Calculated properties

[PBEsol] NpSn3 intermetallic (P4/mmm): atomic volume = 24 Å³ per atom; vs measured: NpSn3 (Pm-3m): volume = 24.77 Å³/atom (diffraction)
[EAM (force field)] Ti2CoCuAl4 intermetallic (R-3m), under biaxial strain of +1% in the (11-20) plane: atomic volume = 16 Å³ per atom
[PBEsol] palladium platinum mercury oxide Pd2PtHg2O8 (C2/m): theoretical smallest direct gap = 1.005 eV
[HSE06] barium cobalt zinc nitride Ba2CoZnN (P4/mmm): theoretical Eg = 0.0 eV
[r²SCAN] Ti4CuAl intermetallic (P4/mmm), under biaxial strain of -1.5% in the (110) plane: a-axis length = 2.923 Å, unit-cell parameter c = 11.06 Å, theoretical density = 4.959 g cm⁻³, mean nearest-neighbour distance = 2.723 Å, shortest Al–neighbor distance in the first coordination shell = 2.792 Å, d_max from Al to its first coordination shell = 2.923 Å
[HSE03+SOC] Au2AgSn4 (R-3m): theoretical Eg = 0.0 eV
[HSE06] C8 Ge3 Si5 (P3m1): theoretical Eg = 0.0 eV
[r²SCAN] MnPt3Ni4 intermetallic (P4/mmm), under biaxial strain of +0.5% in the (001) plane (remark: not the ground state): magnetic moment per atom = 1.0 μ_B/atom
[WC] Sc4PtNi2Sn intermetallic (R-3m): density of states N(E) averaged over approximately EF ± 0.2 eV = 0.725 states/eV per atom
[MS-PBEl] Ba1 Cu1 O6 Te1 (P-31m) (remark: doubtful: it includes the strain energy of another functional's geometry): energy per atom referenced to the P312 atomic arrangement = 218.5 meV/atom
[r²SCAN+SOC] pyrochlore lead metastannate, under 2 GPa: density of states N(E) averaged over approximately EF ± 0.4 eV = 0.583 states/eV per atom
[PBEsol+D3(BJ)] chalcopyrite copper aluminium disulphide, +6.75% shear deformation between [100] and [001]: directionally averaged hole effective mass (harmonic mean) = 0.748 m_e; vs measured: unstrained CuAlS2 (I-42d): hole mass = 1.1 m_e (single crystal, heavy holes, topmost valence band V1, from exciton translation mass 1.0-1.3, exciton reflectivity analysis)